Simulation summary

1. PtOSe in P3m1, no. 156: DFT (LDA) volume 14.3 Å^3/atom
2. WMoSe4 in Pmma, no. 51, biaxially strained by +3% in the (100) plane: MACE-MPA-0+D3(BJ) (machine-learned potential) volume 21.5 Å^3/atom
3. LaYLuScO6 in R3, no. 146: PW91 volume 16.1 Å^3/atom
4. HfNb5CN5 in P4mm: DFT-PBEsol volume 10.8 Å^3/atom
5. 3C-SiC in F-43m, +3% uniaxial strain along [110]: DFT-PBEsol volume 10.5 Å^3/atom; vs measured: unstrained SiC (F-43m): volume = 10.35 Å³/atom (diffraction)
6. CaMg2Bi2 in P-3m1: DFT-r2SCAN volume 30.1 Å^3/atom; vs measured: volume = 29.76 Å³/atom (diffraction)
7. pyrite titanium dioxide, P = 3 GPa: PET-OMat-S (machine-learned potential) volume 9.7 Å^3/atom; vs measured: TiO2 (P42/mnm) at ambient pressure: volume = 10.39 Å³/atom (diffraction)
8. Mg2SSe in P3m1, no. 156, P = 4 GPa: DFT-PBEsol volume 23.1 Å^3/atom
9. PtAu in R-3m, no. 166: EAM (force field) volume 17.1 Å^3/atom
10. TcO2 in I41/amd: DFT-PBE volume 12.7 Å^3/atom
11. Ge5Si in Imm2, no. 44: DFT-PBE volume 23.3 Å^3/atom
12. Pb3Sb in Pmmm, no. 47: DFT (LDA) volume 28.3 Å^3/atom
13. hexagonal tungsten carbide: DFT-PBE volume 10.5 Å^3/atom; vs measured: volume = 10.32 Å³/atom (diffraction)
14. orthorhombic nickel germanide in Pnma, no. 62, biaxially strained by +1.5% in the (001) plane: DFT-PBE volume 13.9 Å^3/atom; vs measured: unstrained NiGe (Pnma): volume = 13.40 Å³/atom (diffraction)
15. Pb8SSe7 in Pmmm, no. 47: rev-vdW-DF2 volume 29.0 Å^3/atom
16. Hf2ZrSiO8 in I-4m2, no. 119: PET-OMat-S (machine-learned potential) volume 12.2 Å^3/atom
17. TaTi2Al6 in C222, at 10 GPa: PET-MAD-S 1.6 (machine-learned potential) volume 15.1 Å^3/atom
18. tin carbide in R3m, no. 160: DFT-PBEsol volume 16.2 Å^3/atom
19. TaNbO4 in Cmmm, no. 65, P = 10 GPa: MACE-MPA-0 (machine-learned potential) volume 11.7 Å^3/atom
20. Ga2AlAs3 in P3m1, no. 156, biaxially strained by -1.5% in the (0001) plane: DFT-PBEsol volume 22.2 Å^3/atom
21. Ta2PbSiGe4 in P-42m, +2% biaxial strain in the (001) plane: PET-MAD-S 1.6 (machine-learned potential) volume 26.3 Å^3/atom
22. Cs3BrI2 in I4/mmm, no. 139, biaxially strained by -1.5% in the (001) plane: DFT-PBEsol volume 51.5 Å^3/atom
23. CdZnSe2 in P-4m2, no. 115: Stillinger-Weber (force field) volume 25.1 Å^3/atom
24. Li2ZnTiH8 in P-1, no. 2, P = 5 GPa: DFT-PBEsol volume 6.9 Å^3/atom